r2SCAN+D3(BJ)-ATM gives tetragonal LaIn2O4I in P4/mmm, #123 a hole effective mass (harmonic mean over directions) of 0.760 m_e.

HISS+SOC gives orthorhombic Sc3SeTe2 in Immm, #71 a calculated band gap Eg of 0.00 eV.

PBEsol+DMFT gives trigonal Ta-Nb compound Ta4Nb5 in P-3m1, #164 a largest screened d-shell local moment in the paramagnetic phase of 0.143 μ_B, an instantaneous d-shell moment (maximum over sites) of 1.737 μ_B and a quasiparticle mass renormalization of 1.067.

HSE06 gives tetragonal Ni-Cu-Sn compound Ni2CuSn in I4/mmm, #139 (-2% (001) biaxial strain) (remark: doubtful: it relaxed to a cell whose proportions differ from the given one's by over 8%) a calculated band gap Eg of 0.00 eV.

PET-OMat-S (machine-learned potential) gives triclinic Ca4AsP11 in P1, #1 a G_VRH of 19.74 GPa, a Hill-averaged Young's modulus of 49.31 GPa, a νH of 0.249, a longitudinal acoustic velocity (polycrystalline average) of 4.731 km/s, a polycrystalline transverse sound velocity of 2.735 km/s and a θD from the mean sound velocity of 319.5 K.

PBEsol predicts that rhombohedral LuAgSSe in R-3m, #166 (+1.5% (11-20) biaxial strain) has a lowest optical-branch frequency at the BZ center (negative for an imaginary mode) of 47.37 cm-1, a mean high-frequency relative permittivity of 9.220 and a static refractive index n(0) averaged over directions of 3.036.

MACE-MPA-0 (machine-learned potential) predicts that orthorhombic lutetium niobate (LuNbO4) in Cmc21, #36 has a bulk modulus B0 of 113 GPa.

r2SCAN gives hexagonal MgAl2B6 (magnesium aluminum boride) in P6/mmm, #191 an average volume per atom of 8.7 Å^3/atom.

PET-OMAD-S (machine-learned potential) gives Nb6IrRh in Pm-3 a polycrystalline transverse sound velocity of 2.728 km/s and a θD from the mean sound velocity of 355.8 K.

SCAN predicts that cubic ZrRhAs (zirconium rhodium arsenide) in F-43m, #216 has an electron effective mass m* of 0.89 m_e.

HSEsol predicts that TiMo2Ga9 in Fmmm has a calculated band gap Eg of 0.00 eV.

r2SCAN gives tetragonal V2CO in P4/mmm, #123 (remark: not the ground state; doubtful) a density ρ of 5.723 g/cc, an average nearest-neighbor distance ⟨dNN⟩ of 2.100 Å, an a of 2.970 Å, a unit-cell edge length c of 4.274 Å and an average nearest-neighbor distance at the 6-coordinate V site of 2.112 Å.

SevenNet-0 (machine-learned potential) predicts that scheelite-type lutetium orthovanadate in I41/a, #88 (-1.2% (110) biaxial strain) has an average volume per atom of 11.5 Å^3/atom. As measured, unstrained LuVO4 (I41/amd) has a volume of 12.80 Å³/atom (298 K, diffraction).

LDA gives rhombohedral CsScSe2 (cesium scandium selenide) in R-3m, #166 (remark: doubtful: it includes the strain energy of another functional's geometry) a formation energy of -1.63 eV atom⁻¹.

r2SCAN+D3(BJ)-ATM gives rhombohedral InGaAsP in R3m, #160 a formation energy of -0.22 eV atom⁻¹.

PBEsol gives Cs2SiH6 in Fm-3m a νH of 0.284, a longitudinal acoustic velocity (polycrystalline average) of 3.017 km/s, a polycrystalline transverse sound velocity of 1.658 km/s and a θD from the mean sound velocity of 217.6 K.

MACE-MPA-0 (machine-learned potential) predicts that CdTiN2 in R-3m has a bulk modulus B0 of 191 GPa.

HSE06 predicts that alpha-tin(II) sulfide in Pnma, #62 (-1.5% (001) biaxial strain) has a calculated band gap Eg of 1.27 eV. In experiments on unstrained SnS (orthorhombic, Pnma), the band gap is 1.08 eV (single crystal, 300 K, indirect, optical absorption).

r2SCAN predicts that CaBe2PAs in I4mm has a formation energy of -0.72 eV atom⁻¹.

PBEsol+U gives tetragonal Lu-Sc compound LuSc4 in I4/mmm, #139 a density of states N(E) averaged over approximately EF ± 0.4 eV of 1.718 states/eV per atom.

LDA predicts that monoclinic nickel diphosphide has a calculated band gap Eg of 0.32 eV. When it is measured, the band gap is 0.5 eV (monoclinic, polycrystal, thermal gap extrapolated to 0 K, resistivity vs temperature).

HSE06 predicts that orthorhombic Mn-Ga compound MnGa in Cmcm, #63 (+3.6% [100]/[010] shear strain) (remark: without LO-TO splitting) has a highest-frequency Γ mode without LO–TO splitting of 217 cm-1.

r2SCAN+rVV10 gives Hf4GeSn3 in P-43m a formation energy of 0.63 eV atom⁻¹.

PBEsol predicts that tetragonal Nb-Pt-Al compound NbPtAl2 in P4/mmm, #123 (+0.75% uniaxial strain parallel to [001]) has a density of states N(E) averaged over approximately EF ± 0.2 eV of 0.456 states/eV per atom, an average electron speed at the Fermi level of 4.288 10⁵ m/s, a strain energy of 0.168 meV atom⁻¹ and a uniaxial stress σ (positive in tension) of 0.199 GPa.

BEEF-vdW gives cubic Ti-Ag-Ni-Al compound TiAgNiAl in F-43m, #216 (fixed TiRhNiAl cell) a net magnetization of 0.00 μB per atom.

HSE06+D3(BJ) gives trigonal TiPtS2Se2 in P-3m1, #164 (at 3 GPa) a density of states N(E) averaged over approximately EF ± 0.2 eV of 0.111 states/eV per atom.

r2SCAN+D3(BJ) predicts that orthorhombic K3F2Br in Immm, #71 has an average volume per atom of 24.6 Å^3/atom.

r2SCAN predicts that rhombohedral Ni-Au-Ag compound NiAuAg2 in R3m, #160 has an average volume per atom of 15.8 Å^3/atom.

PBEsol predicts that tetragonal Li2BeZnSb2 (lithium beryllium zinc antimonide) in P-4m2, #115 has a lowest optical-branch frequency at the BZ center (negative for an imaginary mode) of 57.15 cm-1.

PET-OMAD-S+D3(BJ) (machine-learned potential) predicts that CdSiN2 in I-42d (at 2 GPa) has an average volume per atom of 11.4 Å^3/atom.

HSE06 predicts that rhombohedral Tl2Ga2AlN5 (thallium gallium aluminum nitride) in R3m, #160 has a calculated smallest valence-to-conduction band gap at the same k-point of 0.363 eV and a hole effective mass (harmonic mean over directions) of 0.235 m_e.

MACE-MPA-0 (machine-learned potential) gives monoclinic CsNaCdO2 (cesium sodium cadmium oxide) in C2/m, #12 a formation energy of -1.25 eV atom⁻¹.